Pb2CdSnTe4 (R3m); HISS+SOC; calculated largest gap near E_F 0.324 eV; calculated gap between the highest occupied and lowest unoccupied levels 0.324 eV
Ti2ZnN (P63/mmc), Li substituting for Zn, 1 in 8; r2SCAN; DOS near E_F (about ±0.4 eV) 0.540 states/eV per atom
Mo4Ta2C5 (P1); SOGGA (remark: doubtful: it includes the strain energy of another functional's geometry); excess enthalpy over a mechanical mixture of C2/m Mo6C5 and C2/m Ta6C5 -8.497 meV per atom
(010)-oriented Ga3La3Ge surface (Imm2), 8.8-Å-thick slab; HSE06; calculated bandgap energy 0.00 eV
BiRu2Ba3O9 (P-3m1), boron replacing oxygen (next to 1 Ru), sublattice concentration 1/18; r2SCAN; DOS near E_F (about ±0.4 eV) 0.582 states/eV per atom
(101)-oriented Ir2RuW3 surface (P4/mmm), 10.7-Å-thick slab; PET-OMat-S (machine-learned potential); surface energy γ 2.96 J m-2
Ni2GdO4 (I4_1/a), neutral antisite nickel on the gadolinium sublattice, supercell of 28 atoms; HISS; net magnetic moment of the simulation cell (spin only) 28 Bohr magnetons; maximum local spin moment 6.949 Bohr magnetons
Hf6C (P-31m), boron replacing carbon, sublattice concentration 1/4; r2SCAN; unit cell dimension a 5.607 Å; lattice constant c 5.223 Å; average nearest-neighbor distance at the 6-coordinate dopant site 2.311 Å; relative change in mean atomic volume 0.771 %
TiSnO3 (P2_1/m); MS1 (remark: doubtful: it includes the strain energy of another functional's geometry); formation energy from the elements -2.39 eV/atom
Li2ReO3 (R-3c), neutral Li interstitial, 48-atom cell, from the pure elements; r2SCAN (remark: doubtful); formation energy 0.59 eV
Sn3Pt2S10 (C2/m), sheet, 2 layers; HISS; calculated E_g (direct) 2.772 eV; hole conductivity effective mass (directional harmonic mean) 1.420 m_e
Ir2RuSi2 (P-3m1); MACE-MPA-0 (machine-learned potential); K_0 237 GPa
CuV3Ta2 (R-3m); r2SCAN; unit cell dimension a 4.903 Å; lattice constant c 12.58 Å; ρ 11.00 g cm⁻³; average nearest-neighbor distance ⟨d_NN⟩ 2.605 Å; average distance d_avg from Ta to the 16 nearest atoms 2.953 Å
W3Ta4 (R-3m), zirconium replacing tantalum (next to 4 Ta and 4 W), sublattice concentration 1/16; r2SCAN+SOC; DOS near E_F (about ±0.4 eV) 0.853 states/eV per atom
NiCl2 (nickelous chloride) (P6_3mc), antimony replacing nickel, sublattice concentration 1/18; HSE06; calculated largest gap near E_F 3.090 eV; net magnetic moment of the simulation cell (spin only) 33 Bohr magnetons; maximum local spin moment 1.674 Bohr magnetons; vs experiment: undoped NiCl2 (R-3m): band gap 4.7 eV (single crystal, 100 K, photoconductivity)
(001)-oriented Cu3YP2 surface (C2/m), 12.7-Å-thick slab; HSE06; DOS near E_F (about ±0.2 eV) 0.139 states/eV per atom
Hf3Sc2YN6 (C2/m); r2SCAN; formation energy from the elements -2.12 eV/atom
Al5InAs6 (C2); rMGGAC; calculated largest gap near E_F 2.201 eV; calculated gap between the highest occupied and lowest unoccupied levels 2.201 eV
Y3As2Bi (P-3m1), neutral bismuth-site vacancy, supercell of 24 atoms; WC; DOS near E_F (about ±0.4 eV) 0.338 states/eV per atom
Cu2PtY3Cd3 (P-62m); r2SCAN; DOS near E_F (about ±0.4 eV) 0.756 states/eV per atom
(110)-oriented SnNiCoZr surface (F-43m), 6.6-Å-thick slab; HSE06; DOS near E_F (about ±0.2 eV) 0.559 states/eV per atom
PbYb (P4/mmm); r2SCAN (remark: doubtful); formation energy from the elements -0.65 eV/atom; vs experiment: formation enthalpy -130 kJ/mol (300 K, direct synthesis calorimetry)
Cs2PdTeO6 (P-3m1); PBEsol; Hill-averaged shear modulus G_H 13.44 GPa; Hill Young's modulus E_H 35.72 GPa; stiffness matrix element C11 40.54 GPa; stiffness matrix element C12 17.89 GPa; stiffness matrix element C13 7.51 GPa
post-perovskite magnesium metagermanate; evGW0@r2SCAN; calculated largest gap near E_F 5.665 eV; calculated gap between the highest occupied and lowest unoccupied levels 5.665 eV; vs experiment: MgGeO3 (Pbca): optical gap 5.68 eV (polycrystal, 295 K, diffuse reflectance)
Li4RbCs3Si2O8 (P1); PBE0 (remark: doubtful: it includes the strain energy of another functional's geometry); excess enthalpy over a mechanical mixture of P-1 Rb2Li2SiO4 and P-1 Cs2Li2SiO4 1.094 meV per atom
BaZnOS (Pca21), (100) surface, 12.5 Å film; WC (remark: doubtful: it includes the strain energy of another functional's geometry); surface energy γ 0.51 J m-2
Sn7GaAg2Au2 (Cm), two solute atoms near each other; rev-vdW-DF2; DOS near E_F (about ±0.4 eV) 0.427 states/eV per atom
Pd2BaSb2 (P4/nmm), arsenic replacing antimony (4-fold site), sublattice concentration 1/12; optB88-vdW (remark: doubtful: it includes the strain energy of another functional's geometry); substitutional energy -0.09 eV
(010)-oriented Au3Ge2 surface (P-1), 15.8-Å-thick slab; LDA; work function Φ 4.70 eV
(010)-oriented Rh2Cr surface (Cmcm), 13.7-Å-thick slab; r2SCAN+rVV10; calculated bandgap energy 0.00 eV
RhPdAu7 (Imm2); MACE-MPA-0 (machine-learned potential); isotropic aggregate V_S 1.388 km s⁻¹; Debye temperature from elastic constants 180.8 K
NiMnS4 (C2/m), freestanding sheet, 2 monolayers; HSE06; ionization potential 6.01 eV